Simulation summary

With r2SCAN, we obtain for Tc₅Si₃ (space group No. 55) a shear modulus G of 62 GPa and a tensile modulus of 172 GPa.
Calculations on Na₂PdS₂ (space group No. 36) with PBEsol yield a shear modulus G of 16 GPa and a tensile modulus of 43 GPa.
With r2SCAN, we obtain for La₂NiOs₃ (space group No. 166) a shear modulus G of 34 GPa and a tensile modulus of 94 GPa.
With r2SCAN, we obtain for IrZnTl2 (space group P42/mnm) a shear modulus G of 45 GPa and a tensile modulus of 116 GPa.
Calculations on MnOs3B8 (space group P63/mmc) with PBEsol yield a shear modulus G of 238 GPa and a tensile modulus of 579 GPa.
Calculations on Sr₃Fe₂Nb₄O₁₁ (space group No. 123) with r2SCAN yield a shear modulus G of 94 GPa and a tensile modulus of 240 GPa.
With r2SCAN, we obtain for 9R-BaRuO3 (space group R-3m) a shear modulus G of 45 GPa and a tensile modulus of 120 GPa.
Calculations on Cd₂InAsS₂ (space group No. 36) with r²SCAN+rVV10 yield a shear modulus G of 20 GPa and a tensile modulus of 54 GPa.
With r²SCAN+rVV10, we obtain for Ta₉IrSb₂ (space group No. 131) a shear modulus G of 98 GPa and a tensile modulus of 255 GPa.
With r2SCAN, we obtain for rubidium dimolybdate (space group No. 164) a shear modulus G of 8 GPa and a tensile modulus of 21 GPa.
With r2SCAN, we obtain for gold monosulfide (space group No. 66) a shear modulus G of 6 GPa and a tensile modulus of 16 GPa.
With r2SCAN, we obtain for Zr₄BN₃ (space group No. 221) a shear modulus G of 160 GPa and a tensile modulus of 390 GPa.
With r2SCAN, we obtain for MgGa₂As₂ (space group No. 166) a shear modulus G of 39 GPa and a tensile modulus of 98 GPa.
With r2SCAN, we obtain for CaBi₂O₄ (space group No. 2) a shear modulus G of 15 GPa and a tensile modulus of 38 GPa.
Calculations on ZnAl₂TiN₄ (space group No. 31) with r2SCAN yield a shear modulus G of 91 GPa and a tensile modulus of 235 GPa.
With r²SCAN+U+rVV10, we obtain for GeVF8 (space group Pmna) a shear modulus G of 23 GPa and a tensile modulus of 56 GPa.
With r2SCAN, we obtain for MnCo₂Ga₄ (space group No. 123) a shear modulus G of 66 GPa and a tensile modulus of 165 GPa.
With r2SCAN, we obtain for CsHo₂Te₃ (space group No. 187) a shear modulus G of 20 GPa and a tensile modulus of 51 GPa.
With r²SCAN+rVV10, we obtain for PtAl₂V₂Te₇ (space group No. 164) a shear modulus G of 19 GPa and a tensile modulus of 48 GPa.
With r2SCAN, we obtain for cesium phosphate (space group No. 62) a shear modulus G of 13 GPa and a tensile modulus of 35 GPa.
Calculations on Ca₂HgAsP (space group No. 36) with r2SCAN yield a shear modulus G of 31 GPa and a tensile modulus of 76 GPa.
With r2SCAN, we obtain for V₂Au₃N (space group No. 164) a shear modulus G of 49 GPa and a tensile modulus of 134 GPa.
With r2SCAN, we obtain for LaTaO4 (space group P2/c) a shear modulus G of 59 GPa and a tensile modulus of 155 GPa.
With LDA, we obtain for Mg₂RhIrIn₂ (space group No. 134) a shear modulus G of 57 GPa and a tensile modulus of 147 GPa.
Calculations on La₂SnO₂S₂ (space group No. 166) with r2SCAN yield a shear modulus G of 44 GPa and a tensile modulus of 112 GPa.
With r²SCAN+rVV10, we obtain for borazine (B₃N₃H₆) a shear modulus G of 5 GPa and a tensile modulus of 14 GPa.
With r²SCAN+rVV10, we obtain for digallium pentatelluride (space group No. 124) a shear modulus G of 12 GPa and a tensile modulus of 30 GPa.
Calculations on GeTe (space group P63mc) with r²SCAN+rVV10 yield a shear modulus G of 21 GPa and a tensile modulus of 50 GPa. In the lab, GeTe (R3m) shows a shear modulus of 23.4 GPa (ultrasonic pulse-echo time of flight) and a Young's modulus of 50.9 GPa (resonant ultrasound spectroscopy at room temperature).
With r²SCAN+U, we obtain for Sr₂HoMoO₆ (space group No. 14) a shear modulus G of 72 GPa and a tensile modulus of 187 GPa.
With r²SCAN+rVV10, we obtain for magnesium monoiodide (space group No. 194) a shear modulus G of 7 GPa and a tensile modulus of 19 GPa.
Calculations on orthorhombic scandium tungstate with r2SCAN yield a shear modulus G of 25 GPa and a tensile modulus of 61 GPa.
With r2SCAN, we obtain for ZnBe₁₅O₁₆ (space group No. 156) a shear modulus G of 149 GPa and a tensile modulus of 363 GPa.